HSE12 run on Y₂Mn₂IrRuGe₄ (C222, orthorhombic) finished: average DOS within approximately ±0.4 eV of the Fermi level = 0.306 states/eV per atom, DOS spin polarization near EF = 18.40 %, highest spin moment of any atom = 4.114 μ_B
r²SCAN run on LuCuSi (P6₃/mmc, hexagonal) finished: lowest optical phonon frequency at Γ (imaginary shown as negative) = -31.34 cm⁻¹
HISS run on WMo₂ (Cmmm, orthorhombic) finished: average DOS within approximately ±0.2 eV of the Fermi level = 0.361 states/eV per atom
r²SCAN run on Cu₃Ni (P6₃/mmc, hexagonal) finished: D_calc = 9.286 g/cm^3, mean nearest-neighbour (NN) spacing = 2.496 Å, unit cell dimension a = 5.012 Å, lattice parameter c = 4.099 Å, average nearest-neighbor distance at the 12-coordinate Ni site = 2.505 Å
PBEsol+SOC run on MnGa (P213), at 15 GPa finished: average DOS within approximately ±0.2 eV of the Fermi level = 0.885 states/eV per atom, highest spin moment of any atom = 2.149 μ_B, maximum on-site orbital magnetic moment (absolute value) = 0.021 μ_B
rev-vdW-DF2 run on Sr₃CaRh₆Zn₂ (R3m, rhombohedral) (remark: doubtful: it includes the strain energy of another functional's geometry) finished: ΔEf = -0.38 eV/atom
PBEsol run on Pd₃Cu (P6₃/mmc, hexagonal) finished: bulk resistivity at room temperature = 11.7 μΩ cm
LDA (VWN) run on HfO2 (C2/m) finished: theoretical Eg^dir = 4.686 eV [experimental value: HfO2 (monoclinic, P21/c): smallest direct gap 5.61 eV (powder, 300 K, diffuse reflectance)]
PBEsol run on Cs₂CaMg₂S₄ (C2/m, monoclinic) finished: static k value = 9.3
PBEsol run on Sr₂AlFeO₆ (Fm3̄m, cubic) (remark: not the ground state; doubtful: the cell and its end members may not have kept one structure) finished: alloy formation enthalpy from the Pm3̄m parent compounds SrFeO₃ and SrAlO₃ = -52.38 meV per atom
r²SCAN run on Ru2Si (Fm-3m) finished: mean atomic volume = 14.6 Å^3/atom
r²SCAN run on Fe9Ge (C2/m) finished: lowest optical phonon frequency at Γ (imaginary shown as negative) = 129.2 cm⁻¹
MACE-MPA-0 (machine-learned potential) run on LuSbO₃ (R3m, rhombohedral) finished: Debye temperature derived from elastic moduli = 290.9 K
SevenNet-0 (machine-learned potential) run on Ca₂Pd₄SiGeAs₂ (Amm2, orthorhombic) finished: ΔEf = -0.79 eV/atom
HSE06 run on BaAgCuAs₂ (I4̄m2, tetragonal) finished: mean atomic volume = 22.0 Å^3/atom
r²SCAN run on LaPdZnGe₂ (I4̄m2, tetragonal), +1% biaxial strain in the (110) plane finished: average DOS within approximately ±0.2 eV of the Fermi level = 0.244 states/eV per atom, strain energy Es = 1.972 meV per atom, average in-plane stress (tensile positive) = 1.595 GPa
PBEsol run on ThTeF₂ (Pmmn, orthorhombic) finished: mean atomic volume = 18.9 Å^3/atom
HISS+SOC run on MgSe₂ (Pnnm, orthorhombic), on the lattice of MgTe2 finished: lowest optical phonon frequency at Γ (imaginary shown as negative) = -37.11 cm⁻¹
HISS run on ZnHfBi (P4/nmm, tetragonal) (remark: without LO-TO splitting) finished: maximum zone-center phonon frequency (no LO-TO splitting) = 181 cm⁻¹
PBEsol run on PbSi3CGe3 (R3m) finished: lowest optical phonon frequency at Γ (imaginary shown as negative) = 48.51 cm⁻¹
SevenNet-l3i5 (machine-learned potential) run on Mg₅NbO₆ (C2/m, monoclinic) finished: lowest optical phonon frequency at Γ (imaginary shown as negative) = 158.4 cm⁻¹
LC-ωPBE run on Mo2SSe2Te (R3m), +2.4% biaxial strain in the (0001) plane finished: theoretical Eg^dir = 3.690 eV
r2SCAN+D3(BJ) run on Mg2PbGeAs4 (I-4) finished: ΔEf = -0.29 eV/atom
PBEsol run on CsSnCO3F (P-6m2) finished: mean atomic volume = 17.2 Å^3/atom